First-principles data

crystal, space group, system, method, remark, result, observed
monoclinic CdSnGeO2Br2, "Cm, #8", -, DD-RSH-CAM, -, computed band gap 3.61 eV, -
tetragonal K5AuI4, "I4/mmm, #139", -, DFT (r2SCAN), -, computed smallest direct gap 3.447 eV, -
chalcopyrite AgGaS2, "I-42d, #122", under uniaxial strain of +2.4% in the [110] direction, hybrid DFT (HSE06), without LO-TO splitting, highest zone-center phonon 361 cm-1, unstrained AgGaS2 (I-42d): highest zone-centre phonon = 368.3 cm⁻¹ (E(TO) mode)
cubic TiRuIrAl, "F-43m, #216", -, DFT (LDA), -, formation energy -0.96 eV/atom, -
dhcp Pd, P63/mmc, -1.6% uniaxial strain along [11-20], DFT (r2SCAN), -, volume 14.9 Å³/atom, unstrained Pd (Fm-3m): volume = 14.71 Å³/atom (diffraction)
C15 NbCr2, -, +0.5% equibiaxial strain in (001), hybrid DFT (HSE06), -, lowest optical phonon at the zone centre (negative if imaginary) 197.1 cm⁻¹, -
rhombohedral MgCd2WO6, "R3, #146", "+1.5% shear, axes [0001] and [11-20]", evGW0@r2SCAN, -, computed band gap 4.08 eV, -
trigonal YAu2AgGa2, "P-3m1, #164", -, DFT (r2SCAN), -, resistivity from phonons at 300 K (in the basal plane) 25.68 μΩ cm; resistivity from phonons at 300 K (along c) 45.24 μΩ cm; electron-phonon coupling constant λ 0.946; electrons' mean free path at 300 K 4.183 nm, -